Calculated properties

formula & symmetry & case & method & remark & result & measured \\
\hline
wurtzite zinc telluride & P6$_{3}$mc & - & PBEsol & without LO-TO splitting & highest phonon wavenumber at q = 0 (without LO–TO splitting) 184 cm⁻¹ & ZnTe (zinc blende, F-43m): highest zone-centre phonon = 177 cm⁻¹ (single crystal, 300 K, off-resonance Raman) \\
CoC$_{4}$N$_{2}$H$_{4}$Br$_{2}$ & Cmmm & - & r2SCAN & doubtful: it includes the strain energy of another functional's geometry & enthalpy of formation -0.22 eV atom⁻¹ & - \\
In$_{2}$B$_{5}$P$_{3}$As$_{4}$ & R3m & under 3 GPa & PET-OMat-S (machine-learned potential) & - & volume 15.7 A^3/atom & - \\
Ru4IrRhSi2 & P-4m2 & - & PBEsol & - & enthalpy of formation -0.05 eV atom⁻¹ & - \\
GeSc$_{2}$S$_{2}$Te$_{2}$ & Imm2 & uniaxial strain ε = +1.5% along [010] & PBE0 & - & calculated smallest direct gap 1.351 eV & - \\
InLaPd$_{2}$ & R$\bar{3}$m & - & r2SCAN-L & - & reflectivity at 589 nm 45.32 %; n at 589 nm 2.018; extinction coefficient k at 589 nm 2.378; n at 193 nm 1.398; extinction coefficient k at 193 nm 1.676 & - \\
CaCoNiGa$_{2}$ & P4$_{2}$/mmc & keeping the CaCoNiSi$_{2}$ lattice & PBEsol & - & calculated VBM–CBM gap 0.00 eV & - \\
Mn$_{2}$PbAl & P4/mmm & - & r2SCAN & doubtful: the cells may differ in a second way, such as a distortion that only some of them made, so their differences needn't come from the stated change & net magnetization 1.92 Bohr magnetons per atom & - \\
BaCu$_{2}$O$_{3}$ & Cmmm & - & PBEsol & - & volume 14.6 A^3/atom & - \\
Pt$_{7}$Ni & Fm$\bar{3}$m & uniaxial strain ε = -1% along [111] & optB86b-vdW & - & near-Fermi-level density of states (DOS, window half-width ≈ 0.2 eV) 1.678 states/eV per atom; spin polarization near the Fermi level -24.63 %; largest atomic spin magnetic moment 0.852 μ_B & - \\
Mg$_{2}$BO$_{3}$F & R$\bar{3}$c & - & HSE06 & - & calculated smallest direct gap 6.504 eV; polycrystalline shear modulus in the Voigt-Reuss-Hill approximation 20.86 GPa; Young's modulus (Voigt–Reuss–Hill average) 57.61 GPa; elastic stiffness constant C$_{11}$ 164.6 GPa; elastic stiffness constant C$_{12}$ 67.49 GPa; elastic stiffness constant C$_{13}$ 53.70 GPa & - \\
La$_{4}$Tl$_{3}$ & R$\bar{3}$ & - & PBEsol & - & near-Fermi-level density of states (DOS, window half-width ≈ 0.4 eV) 1.056 states/eV per atom; polycrystalline shear modulus in the Voigt-Reuss-Hill approximation 16.22 GPa; Young's modulus (Voigt–Reuss–Hill average) 43.77 GPa; elastic stiffness constant C$_{11}$ 78.51 GPa; elastic stiffness constant C$_{12}$ 38.90 GPa; elastic stiffness constant C$_{13}$ 29.64 GPa & - \\